Q: What does DFT-HSE06 give for an In$_{6}$PN$_{5}$(10$\bar{1}$0) slab (P31m) (t$_{film}$ = 5.5 Å)?
A: The calculated E$_{gap}$ is 1.47 eV.

Task: estimate the DFT (LDA) result for LiGaO2 (P41212).
Answer: calculated E$_{gap}$ 3.11 eV
Experiment gives LiGaO2 (Pna21) a band gap of 5.6 eV (powder, optical band gap).

Q: What does DFT (LDA) give for an ordered Ge$_{0.75}$Si$_{0.25}$(10$\bar{1}$1) slab (R$\bar{3}$m) (slab thickness 10.3 Å, H-passivated)?
A: The calculated E$_{gap}$ is 0.83 eV.

Q: What does HSE06@PBE give for the (001) face of ZnWO$_{4}$ (zinc tungsten oxide) (P2/c) (t$_{film}$ = 5.0 Å)?
A: The calculated E$_{gap}$ is 5.72 eV.

Q: What does LDA (VWN) give for a two-dimensional crystal of InSe (indium(II) selenide) (R3m) (3-layer slab)?
A: The calculated E$_{gap}$ is 0.65 eV.
Experimentally, InSe (R3m) has an optical gap of 2.84 eV (nanostructure, 1 layer, 300 K, Photoluminescence).

Task: estimate the DFT-PBEsol result for a HfZr$_{2}$N$_{3}$(10$\bar{1}$0) slab (P$\bar{3}$m1) (t$_{film}$ = 8.3 Å).
Answer: calculated E$_{gap}$ 0.00 eV

Task: estimate the DFT-PBE result for a hexagonal lanthanum(III) oxide(0001) slab (P$\bar{3}$m1) (t$_{film}$ = 12.1 Å).
Answer: calculated E$_{gap}$ 4.07 eV
Measurements on bulk La2O3 (P-3m1) find a band gap of 6.0 eV (approximate).

Q: What does PBE+D3(BJ) give for a two-dimensional crystal of InGaSSe (P$\bar{3}$m1) (2-layer slab)?
A: The calculated E$_{gap}$ is 1.27 eV.